DFT results

## hcp Ti, under biaxial strain of +0.5% in the (0001) plane
PET-MAD-S 1.6 (machine-learned potential) results
energy relative to the unstrained cell: 0.558 meV/atom
mean in-plane stress, positive in tension: 1.023 GPa

## Ba2TiSnO6 (space group #225)
GGA-PBE results
static dielectric constant: 37.0

## MoSSe (space group #187)
GW (G0W0@PBE) results
theoretical band gap: 1.06 eV
expt.: MoSSe (Janus 1H monolayer, P3m1): optical gap 1.75 eV (monolayer, 77 K, photoluminescence)

## LuInGaAlO6 (space group #8), uniaxially strained by +1.2% along [010]
GGA-PBEsol results
remark: doubtful
hole mass (harmonic mean over directions): 2.198 m_e

## TiAl3-type TaGa3
GGA-PBEsol results
density of states within about 0.2 eV of the Fermi level: 0.194 states/eV per atom
mean Fermi velocity: 3.753 10⁵ m/s
Drude plasma energy (mean over directions): 2.625 eV
Drude plasma energy (in the basal plane): 2.628 eV
Drude plasma energy (along c): 2.618 eV
resistivity times mean free path, ρλ (mean over directions): 37.45 10⁻¹⁶ Ω m²

## In3Al4P3As4 (space group #160), external pressure of 3 GPa
GGA-PBEsol results
hole mass (harmonic mean over directions): 0.257 m_e

## α-Sr2VO4 (space group I4/mmm), +0.75% biaxial strain in the (110) plane
PET-OMat-S (machine-learned potential) results
energy relative to the unstrained cell: 1.168 meV/atom
mean in-plane stress, positive in tension: 1.781 GPa

## B2PN (space group #115)
GGA-PBE results
formation energy: -0.29 eV per atom

## MgCdZnO3 (space group P3m1), -2% biaxial strain in the (11-20) plane
GW (G0W0@PBE) results
theoretical band gap: 2.50 eV

## Ga2PAs (space group #31)
GGA-PBEsol results
theoretical smallest direct gap: 1.031 eV
expt.: GaP0.5As0.5 (alloy, F-43m): smallest direct gap 2.04 eV (polycrystal, 1e+17 carriers per cm³, 300 K, electroreflectance)

## AuZn2SbO4 (space group #10)
MACE-MPA-0 (machine-learned potential) results
lowest optical phonon at the zone centre (negative if imaginary): -246.5 cm⁻¹

## cubic SrTiO3, +1.5% uniaxial deformation along [111], cell otherwise fixed
GGA-PBEsol results
remark: doubtful
lowest optical phonon at the zone centre (negative if imaginary): -126.2 cm⁻¹